Formula & Symmetry & Case & Method & Remark & Volume [Å³/atom] & experimental value \\
\hline
Cr1 F6 Y1 & No. 225 & - & r2SCAN+rVV10 & - & 16.8 & - \\
Ba1 Mg1 Tl3 & No. 119 & - & MACE-MPA-0 (machine-learned potential) & - & 33.0 & - \\
Nb1 Sc4 Si4 V3 & No. 121 & - & DFT (r2SCAN) & - & 17.1 & - \\
D03 Fe$_{3}$Ga & No. 225 & - & r2SCAN-L & - & 11.9 & Fe3Ga (Pm-3m): volume 12.67 Å³/atom (diffraction) \\
defect chalcopyrite CdAl$_{2}$Se$_{4}$ & - & - & PET-OMat-S (machine-learned potential) & - & 26.8 & volume 25.20 Å³/atom (diffraction) \\
Li3YSc2S3Te3 & P31m & +1.6% biaxial strain in the (10-10) plane & HISS & - & 25.2 & - \\
Al1 B1 P2 & No. 160 & at a pressure of 6 GPa & DFT-PBEsol & - & 15.0 & - \\
Ca1 Ga4 & No. 139 & - & MACE-MPA-0 (machine-learned potential) & - & 20.6 & - \\
Ge5 Si3 & No. 215 & - & DFT-PBEsol & - & 21.6 & - \\
Co1 O2 Se2 Sr2 Zn1 & No. 156 & - & DFT-PBEsol & not the ground state & 19.6 & - \\
C1 N2 Ta1 Zr2 & No. 44 & - & DFT-PBEsol & - & 11.6 & - \\
Ge9 Sn1 & No. 119 & - & HISS & - & 23.5 & - \\
Cu1 Mo1 Nb1 Ti1 & No. 216 & - & AM05 & - & 15.2 & - \\
Al1 As3 B1 Ga1 & No. 156 & at a pressure of 7.5 GPa & DFT-PBEsol & - & 18.2 & - \\
Ag1 Al2 La1 Pt2 & No. 66 & - & PET-OMAD-S (machine-learned potential) & - & 18.4 & - \\
Al1 In1 Mn4 & No. 65 & - & DFT-PBEsol & - & 12.5 & - \\